crystal & symmetry & case & functional & V/N [A^3/atom] & observed \\
\hline
Pb$_3$SnTe$_4$ & P4/mmm & - & DFT-PBE & 35 & - \\
GeO$_6$Si$_2$ & C2 & -2.4% biaxial strain in the (001) plane & rigid-ion Morse (force field) & 13 & - \\
AsO$_6$PbSb & P312 & +2.4% biaxial strain in the (0001) plane & DFT (LDA) & 14 & - \\
zinc germanium dinitride (ZnGeN$_2$) & Ima2 & - & PET-OMat-S (machine-learned potential) & 14 & ZnGeN2 (Pna21): volume = 11.40 Å³/atom (diffraction) \\
diantimony trisulfide (Sb$_2$S$_3$) & R-3m & +1.5% biaxial strain in the (0001) plane & r2SCAN+D4 & 25 & unstrained Sb2S3 (Pnma): volume = 24.37 Å³/atom (diffraction) \\
Cu$_2$InO$_4$Sc & P-3m1 & +2% uniaxial strain along [1-100] & MACE-MPA-0+D3(BJ) (machine-learned potential) & 14 & - \\
MoS$_2$Te$_2$W & P-6m2 & - & PBE+D3(BJ) & 20 & - \\
Hg$_3$S$_5$SeZn$_3$ & P3m1 & - & WC & 23 & - \\
tungstia (WO$_3$) & P-42$_1$m & - & DFT-r2SCAN & 14 & WO3 (P21/c): volume = 13.22 Å³/atom (diffraction) \\
gallium mononitride (GaN) & P6$_3$/mmc & - & DFT (LDA) & 15 & GaN (P63mc): volume = 11.52 Å³/atom (diffraction) \\
alpha-quartz silicon(IV) oxide & P3$_2$21 & +2.4% biaxial strain in the (10-10) plane & non-SCC DFTB (tight binding) & 13 & unstrained SiO2 (P3221): volume = 12.56 Å³/atom (diffraction) \\
AlGa$_3$P$_4$ & P3m1 & - & DFT-r2SCAN & 20 & - \\
LaMnCo & Imma & - & DFT-PBE & 17 & - \\
FePd & R-3m & -2% biaxial strain in the (0001) plane & MACE-MPA-0 (machine-learned potential) & 14 & - \\
HfSe$_8$Sn$_3$ & P-3m1 & -3.6% biaxial strain in the (0001) plane & PET-OMat-S+D3(BJ) (machine-learned potential) & 24 & - \\
InSSeTl & P4/mmm & +2.4% biaxial strain in the (100) plane & PW91 & 27 & - \\
GeSeSnTe & Pmm2 & +0.75% biaxial strain in the (001) plane & DFT-PBEsol & 28 & - \\
chalcopyrite silver gallium disulfide & I-42d & +1% biaxial strain in the (001) plane & PET-OMat-S (machine-learned potential) & 22 & unstrained AgGaS2 (I-42d): volume = 21.30 Å³/atom (diffraction) \\
GeSi$_3$Sn$_2$ & I-4m2 & at 2 GPa & DFT-PBEsol & 24 & - \\
Ga$_2$PdSi$_2$ & P-3m1 & - & DFT (LDA) & 17 & - \\
MoTe$_4$W & Pmmn & - & rVV10 & 27 & - \\
Al$_5$Co$_2$Ir$_3$ & C2/m & - & PET-OMat-S (machine-learned potential) & 13 & - \\
C$_2$NbTa & P4/mmm & - & DFT-r2SCAN & 11 & - \\
SeTeZn$_2$ & R3m & -1.2% biaxial strain in the (0001) plane & PET-MAD-S 1.6 (machine-learned potential) & 25 & - \\
AgO$_7$Sb$_2$Sc & I-4m2 & at 2.5 GPa & SevenNet-l3i5 (machine-learned potential) & 14 & - \\
ZrNbO4 & P-4m2 & - & vdW-DF-cx & 11 & - \\
NbP & Fm-3m & - & DFT-PBEsol & 16 & - \\
Al$_2$Hg$_2$Li & P4/nmm & - & DFT-PBEsol & 21 & - \\
AuMgPbY & F-43m & -1% biaxial strain in the (001) plane & SevenNet-0 (machine-learned potential) & 24 & - \\
Ba$_2$BiS$_6$Ta & Fm-3m & at 4 GPa & DFT-PBE & 26 & - \\
AlN$_8$Sc$_5$Y$_2$ & C222 & - & PET-OMat-S (machine-learned potential) & 12 & - \\
GeSi & P2$_1$/m & -2.4% biaxial strain in the (001) plane & GFN1-xTB (tight binding) & 22 & - \\